Computed values

With EAM (force field), we obtain for TiMoCo4 (space group #216) (uniaxially strained by +1% along [111]) an elastic strain energy of 0.858 meV per atom and a uniaxial stress (tension positive) of 2.058 GPa.

With PBEsol, we obtain for K3BaSe2Br (space group P4/mmm) (remark: doubtful) a mean high-frequency relative permittivity of 3.866 and an orientationally averaged refractive index in the long-wavelength limit of 1.966.

With TPSS, we obtain for rutile GeO2 (space group P42/mnm) (at 9 GPa) a V/N of 9.4 Å³ per atom. In the lab, GeO2 (P42/mnm) at ambient pressure shows a volume of 9.23 Å³/atom (diffraction).

With SevenNet-0 (machine-learned potential), we obtain for W3Co3GeSi2 (space group #189) a softest optical mode frequency at q = 0 (negative if unstable) of 47.08 cm-1.

With HSEsol, we obtain for Mg3O2Se (space group P-3m1) a calculated band-gap energy of 0.00 eV.

Calculations on Ga8P3NAs4 (space group #160) ((0001) plane strained biaxially by -0.75%) with GFN1-xTB (tight binding) yield an elastic strain energy of 1.056 meV per atom and an average in-plane stress (tensile positive) of -1.048 GPa.

Calculations on VPt2Si3 (space group Pmc21) (+1.2% biaxial strain in the (001) plane) with PET-OMAD-S (machine-learned potential) yield an elastic strain energy of 4.484 meV per atom and an average in-plane stress (tensile positive) of 4.176 GPa.

Calculations on SrNiSnH (space group P4/nmm) (-2.4% biaxial strain in the (100) plane) with vdW-DF2 yield a density of states N(E) averaged over approximately E_F ± 0.2 eV of 0.345 states/eV per atom.

With PBE, we obtain for FeCoSi4 (space group #166) a theoretical density of 4.861 g/cm3, an average distance from each atom to its closest neighbor of 2.326 Å, a unit cell dimension a of 3.802 Å, a c of 18.59 Å and a mean distance d_avg of the 8 nearest atoms from the Co site of 2.327 Å.

With PBE+U, we obtain for Mn2S3O9 (space group P63/m) a maximum spin magnetic moment on a single atom of 4.440 μB.

With PBE, we obtain for Na3BrI2 (space group #164) ((0001) plane strained biaxially by +2%) a (0001) out-of-plane strain of -1.729 %.

With PBEsol, we obtain for ordered Cd0.5Hg0.5S0.5Se0.5 (space group #160) ((0001) plane strained biaxially by -3%) a softest optical mode frequency at q = 0 (negative if unstable) of 25.42 cm-1.

Calculations on Zr4CP4 (space group #139) ((001) plane strained biaxially by -0.75%) with SevenNet-0 (machine-learned potential) yield an elastic strain energy of 1.043 meV per atom and an average in-plane stress (tensile positive) of -0.921 GPa.

With PET-OMat-S (machine-learned potential), we obtain for Mn6AgAlC2 (space group #123) a G_H of 73.98 GPa, a Young's modulus E in the Hill approximation of 188.6 GPa, a single-crystal elastic constant C11 of 264.8 GPa, a single-crystal elastic constant C12 of 74.98 GPa, a single-crystal elastic constant C13 of 80.66 GPa and a single-crystal elastic constant C33 of 254.2 GPa.

Calculations on ordered PbTi0.5Hf0.5O3 (space group #123) (P = 2 GPa) with r2SCAN yield a volumetric strain of -1.042 %.

With PBE, we obtain for marcasite-type RuAs2 a V/N of 17.2 Å³ per atom. In the lab, it shows a volume of 16.61 Å³/atom (diffraction).

Calculations on Sr2TiRuO6 (space group #87) with MACE-MPA-0 (machine-learned potential) (remark: without LO-TO splitting) yield a highest-frequency Γ mode without LO–TO splitting of 697 cm-1.

With LDA, we obtain for ZrTe2 (space group #164) (P = 4 GPa) a density of states N(E) averaged over approximately E_F ± 0.2 eV of 0.364 states/eV per atom and an average v_F of 5.932 10⁵ m/s.

With CHGNet 0.3.0 (machine-learned potential), we obtain for Li2TiMoO6 (space group #123) a softest optical mode frequency at q = 0 (negative if unstable) of -252.9 cm-1.

With LDA (VWN), we obtain for La2GeBr2 (space group #166) (in the La2GeI2 lattice) an average electron effective mass of 0.46 m₀.

With PBE, we obtain for ordered Sn0.75Si0.25O2 (space group #12) a mean distance d_avg of the 6 nearest atoms from the Sn site of 2.083 Å.

Calculations on Fe2Au7Cu19 (space group #99) with PBE yield a magnetic moment per atom of 0.22 Bohr magnetons per atom.

With PBEsol, we obtain for MnFeCo6 (space group #123) (remark: doubtful) a V/N of 10.4 Å³ per atom.

With rev-vdW-DF2, we obtain for SnMoS4 (space group P-6m2) (+2.4% biaxial strain in the (0001) plane) an average in-plane stress (tensile positive) of 4.941 GPa.